According to PBEsol, M'-gadolinium tantalate (+3% biaxial strain in the (001) plane) has a magnetization M of 1.2 μB per atom. When unstrained GdTaO4 (C2/c) is measured, the saturation moment per atom is 1.147 μB (powder, saturating magnetisation at 2 K and 9 T). According to PBEsol, Ni₃SeO₆ (space group R3, #146) (-0.5% biaxial strain in the (10-10) plane) (remark: not the ground state) has a magnetization M of 0.6 μB per atom. At the vdW-DF-C09 level, PdVSi (space group P6̄2m, #189) (remark: not the ground state) shows a magnetization M of 0.4 μB per atom. According to PBE+D3(BJ), ordered ReS₀.₅SeTe₀.₅ (space group P3m1, #156) has a magnetization M of 0.1 μB per atom. According to LDA, an ultrathin sheet of Bi₂MnTe₄ has a magnetization M of 0.7 μB per atom. According to HSE06, beta-copper pyrophosphate (on the lattice of Mn2P2O7) has a magnetization M of 0.2 μB per atom. At the PBEsol level, alpha-chromia (-2.25% uniaxial strain along [0001], other dimensions held) shows a magnetization M of 0.0 μB per atom. At the PBEsol level, NdNi2Si2 (space group I4/mmm) shows a magnetization M of 0.7 μB per atom. According to r²SCAN, Co3Sn2 (space group R-3m) (+4.5% biaxial strain in the (0001) plane, other dimensions held) has a magnetization M of 0.9 μB per atom. At the PBEsol level, nickel shows a magnetization M of 0.6 μB per atom. In experiments on it, the saturation moment per atom is 0.616 μB. At the r²SCAN level, chromium vanadate (space group Cmmm, #65) shows a magnetization M of 0.5 μB per atom. According to PBE, β-MnNi (on the lattice of NiZn) has a magnetization M of 2.2 μB per atom.